Simulation summary

As measured, PtBi (P63/mmc) has a volume of 22.13 Å³/atom (diffraction). We ran DFT-r2SCAN on NiAs-type platinum monobismuthide and found that its volume is 23.0 Å³ per atom.

When Al<sub>2</sub>CuRh [P4mm, No. 99] is calculated with BLYP, the volume is 14.8 Å³ per atom.

We ran rVV10 on S<sub>4</sub>Se<sub>2</sub>Sn<sub>3</sub> [P-3m1, No. 164] and found that its volume is 24.7 Å³ per atom.

We ran DFT-PBEsol on Co<sub>2</sub>CuInO<sub>4</sub> [C2/m, No. 12] and found that its volume is 10.6 Å³ per atom.

We ran DFT-PBEsol on O<sub>6</sub>SbY<sub>3</sub> [R3, No. 146] and found that its volume is 14.5 Å³ per atom.

In experiments on FePt3 (Pm-3m), the volume is 14.42 Å³/atom (diffraction). When isoferroplatinum (FePt<sub>3</sub>) is calculated with DFT-PBE (remark: not the ground state), the volume is 15.0 Å³ per atom.

We ran PET-OMAD-S (machine-learned potential) on AlC<sub>2</sub>Hf [P4/mmm, No. 123] and found that its volume is 11.3 Å³ per atom.

When BaTl<sub>2</sub> [P6<sub>3</sub>/mmc, No. 194] (+0.5% biaxial strain in the (0001) plane) is calculated with DFT-PBEsol, the volume is 33.2 Å³ per atom.

When Ni<sub>16</sub>Si<sub>7</sub>Y<sub>6</sub> [Fm-3m, No. 225] is calculated with DFT-PBE, the volume is 14.0 Å³ per atom.

We ran r2SCAN+rVV10 on rhenium hexachloride [R-3, No. 148] (-2% uniaxial strain along [0001]) and found that its volume is 23.3 Å³ per atom.

We ran SevenNet-0+D3(BJ) (machine-learned potential) on KLaO<sub>6</sub>Ti<sub>2</sub> [Amm2, No. 38] and found that its volume is 12.0 Å³ per atom.

We ran DFT-r2SCAN on Hf<sub>2</sub>O<sub>6</sub>Ti [C222, No. 21] and found that its volume is 22.8 Å³ per atom.